[GGA-PBEsol] CeScSi (I4/mmm), -3% (001) biaxial strain: D(E) averaged from about 0.2 eV below to about 0.2 eV above EF = 2.889 states/eV per atom, spin polarization ratio near the Fermi energy = 43.54 %, maximum site-projected spin moment = 0.573 μB, strain energy = 15.63 meV/atom, mean in-plane stress (negative in compression) = -3.974 GPa; vs lab value: unstrained CeScSi (P-1): ordered moment = 1.51 μB (for Ce, 1.5 K, neutron powder diffraction)